Simulation summary

According to TASK, ReV2S2Se4 in P3m1 has a calculated E_gap of 0.00 eV. At the DD-RSH-CAM level, CsTaH6 in R-3 shows a calculated E_gap of 5.38 eV. At the sX-LDA level, CaMgAl2O5 in Cm shows a calculated E_gap of 4.46 eV. At the AM05 level, PtAg3Cu4 in Pmm2 (+0.75% isotropic strain within the (010) plane) shows a calculated E_gap of 0.00 eV. At the HSE06 hybrid DFT level, cadmium sulphide in P3m1 shows a calculated E_gap of 2.20 eV. In experiments on CdS (P63mc), the band gap is 2.42 eV (bulk). According to HSE06 hybrid DFT, AlBiS in Cmc21 (-3% isotropic strain within the (001) plane) has a calculated E_gap of 0.00 eV. At the DFT (PBEsol) level, Ca2FePtO6 in R-3 shows a calculated E_gap of 0.00 eV. According to HSE06 hybrid DFT, BaIrIn2 in Cmcm (at 3 GPa) has a calculated E_gap of 0.00 eV. At the HSE06 hybrid DFT level, In3AlAs2Sb2 in P-4m2 (+3.6% uniaxial strain along [100]) shows a calculated E_gap of 0.39 eV. At the HSE06 hybrid DFT level, LiSmS2 in Fd-3m (remark: doubtful) shows a calculated E_gap of 2.36 eV. According to r2SCAN meta-GGA, Hf2CoCu3Al2 in P3m1 (-0.8% uniaxial strain along [11-20]) has a calculated E_gap of 0.00 eV. At the M06-SX level, tetradymite (Bi2Te2S) (shear strain of +2.25% between the [1-100] and [0001] directions) shows a calculated E_gap of 0.82 eV. Experiment gives unstrained Bi2Te2S (R-3m) a band gap of 0.22 eV (polycrystal, from the Seebeck coefficient against temperature).